DFT (PBEsol) run on Mn2AlSi in P4/mmm, Ga substituting for Si, 1 in 8 finished: density of states within about 0.4 eV of the Fermi level = 0.898 states/eV per atom, spin polarisation near the Fermi level = -61.80 %, net spin moment of the cell = 21.11 μB, largest spin moment on one atom = 1.378 μB
DFT (PBEsol) run on Au1 Ba1 O2 in C2/m, no. 12, (1 1 0) facet, 20.6 Å film finished: surface energy = 1.01 J/m²
r2SCAN meta-GGA run on Ca1 Cu1 Mg1 in Pbcm, no. 57, point defect Ar_i[0], 24-atom cell, from the pure elements finished: formation energy = 3.20 eV
mBEEF run on Ba1 O6 Ru2 in Pbam, no. 55, (0 1 0) facet, 10.1 Å film finished: density of states within about 0.2 eV of the Fermi level = 0.677 states/eV per atom
optPBE-vdW run on InSn in P-6m2, (11-20) surface, 9.7 Å film (remark: doubtful) finished: density of states within about 0.2 eV of the Fermi level = 0.615 states/eV per atom
r2SCAN meta-GGA run on spinel HgCr2O4 finished: lattice constant a = 8.709 Å [experiment: a = 8.658 Å (powder)]
optB88-vdW run on Ni1 Pd2 in I4/mmm, no. 139, (1 0 0) facet, 5.4 Å film finished: net magnetic moment = 0.53 μB per atom
r2SCAN meta-GGA run on Ni1 Sb3 Ti5 in P6_3/mcm, no. 193, point defect Zr_Ti (8-fold site), 1 in 20 finished: substitution energy = 0.00 eV
DFT-LDA run on ordered Cd0.5Zn0.5S in Pmc2_1, no. 26, (1 1 0) facet, 6.8 Å film finished: ionization potential = 6.25 eV
HSE06 hybrid DFT run on Zn1 Zr5 in P4/mmm, no. 123, point defect In_Zn, 25% In finished: density of states within about 0.4 eV of the Fermi level = 0.941 states/eV per atom
AM05 run on Cu1 O6 W1 Zn2 in P1, no. 1, point defect V_O[0] (site 5 of 6), 30-atom cell, from the pure elements (remark: doubtful: it includes the strain energy of another functional's geometry) finished: formation energy = 2.76 eV
r2SCAN+rVV10 run on Cu2 Ni1 in P-3m1, no. 164, (0001) facet, 12.2 Å film finished: surface energy = 1.98 J/m²